Computed values

AlGaP2Se8 [C2]; MACE-MPA-0+D3(BJ) (machine-learned potential); lowest ω_opt(Γ) (< 0 if imaginary): 31.89 cm-1
CsCl-type PdAl, at p = 10 GPa; revPBE; electronic DOS in a window of about ±0.2 eV centered on the Fermi energy: 0.311 states/eV per atom; mean carrier speed at the Fermi energy: 9.983 10⁵ m/s
NiGeSTe [R3m, No. 160]; DFT (PBEsol); average volume per atom: 18.0 Å³/atom
BaGe6N8 [Imm2, No. 44]; PET-MAD-S 1.6 (machine-learned potential); Hill shear modulus: 75.50 GPa; Young's modulus (Voigt–Reuss–Hill average): 187.9 GPa; Hill-averaged Poisson ratio: 0.245; aggregate compressional wave velocity V_P: 6.379 km s⁻¹; polycrystalline shear wave velocity: 3.709 km s⁻¹; elastic Debye temperature θ_D: 510.6 K
In2AlPAs2 [I-4m2, No. 119]; DFT-LDA (remark: without LO-TO splitting); maximum zone-center phonon frequency (no LO-TO splitting): 362 cm-1
Li2BiNbO6 [R3, No. 146], +1% (10-10) biaxial strain; MACE-MPA-0+D3(BJ) (machine-learned potential); average volume per atom: 11.5 Å³/atom
ordered Ge0.25Si0.75O2 [Cmmm, No. 65], -1.5% (010) biaxial strain; DFT (PBE); first-shell Ge bond distance (max.): 1.931 angstrom; lattice strain Δd/d_0 of the (010) planes: 0.435 %
Sn3SSe5 [P3m1, No. 156], -4.5% axial strain along [0001] at fixed cross-section; PBE+D3(BJ); strain-induced change in total energy: 6.708 meV atom⁻¹; axial stress under uniaxial loading (tensile positive): -1.913 GPa
Ba3BPO3 [P6_3/mmc, No. 194], +2% (0001) biaxial strain; r2SCAN meta-GGA; strain-induced change in total energy: 6.999 meV atom⁻¹; mean in-plane stress (negative in compression): 2.437 GPa
ordered PbZr0.5Ti0.5O3 [P4mm, No. 99]; r2SCAN meta-GGA (remark: doubtful: it includes the strain energy of another functional's geometry); formation energy per atom: -2.63 eV/atom
GaAlBi2 [P-4m2], on the lattice of GaAlSb2; HSE06 hybrid DFT; calculated band gap: 0.00 eV
Ba2MnFeO6 [P4/mmm], +1% biaxial strain in the (001) plane; DFT (PBEsol); lattice strain Δd/d_0 of the (001) planes: -0.776 %
ordered ReSe0.75Te1.25 [P3m1, No. 156]; rev-vdW-DF2; electronic DOS in a window of about ±0.4 eV centered on the Fermi energy: 0.837 states/eV per atom; spin polarization near the Fermi level: 5.59 %; maximum atom-resolved spin moment: 0.482 μB
Ge2SbGaS5 [P3m1]; DFT-LDA (remark: without LO-TO splitting); maximum zone-center phonon frequency (no LO-TO splitting): 308 cm-1
PtSSe [C2]; PET-OMat-S (machine-learned potential) (remark: doubtful: it includes the strain energy of another functional's geometry); energy relative to the ordered P3m1 structure: -8.739 meV atom⁻¹
Cu6FeGeS8 [F-43m, No. 216], -1.6% (001) biaxial strain; DFT (PBEsol); average volume per atom: 17.2 Å³/atom
Ca2N [R-3m, No. 166]; r2SCAN meta-GGA; a-axis lattice constant: 3.601 angstrom; unit-cell edge length c: 19.29 angstrom; ρ_calc: 2.165 g/cm³; average nearest-neighbor distance: 2.425 angstrom [experimental value: a = 3.624, c = 19.1 Å (powder diffraction)]
Sr2HgH6 [I4/mmm, No. 139]; DFT (PBEsol); electronic DOS in a window of about ±0.2 eV centered on the Fermi energy: 0.050 states/eV per atom
CaEu2Al3Ge3 [P6_3/mmc, No. 194]; PBE+U; average volume per atom: 24.1 Å³/atom
Mn2Ir4HgGe [R-3m, No. 166], +1.5% (0001) biaxial strain; DFT (PBEsol); electronic DOS in a window of about ±0.2 eV centered on the Fermi energy: 0.617 states/eV per atom; spin polarization near the Fermi level: 86.39 %; maximum atom-resolved spin moment: 3.470 μB
orthorhombic CsPbCl3 [Pnma, No. 62]; DFT-LDA (remark: doubtful: it includes the strain energy of another functional's geometry); formation energy per atom: -1.64 eV/atom
Pd5In3 [Pbam], +0.5% biaxial strain in the (010) plane; DFT (PBE); average volume per atom: 17.4 Å³/atom [experimental value: unstrained Pd5In3 (Pbam): volume = 16.35 Å³/atom (diffraction)]
ordered Zr0.5Ti0.5N [C2/m, No. 12], uniaxial strain ε = -4.5% along [001]; PET-MAD-S 1.6 (machine-learned potential); strain-induced change in total energy: 23.84 meV atom⁻¹; axial stress under uniaxial loading (tensile positive): -15.77 GPa
CrVO3 [R3c, No. 161], -0.5% (0001) biaxial strain; DFT (PBEsol); average volume per atom: 9.3 Å³/atom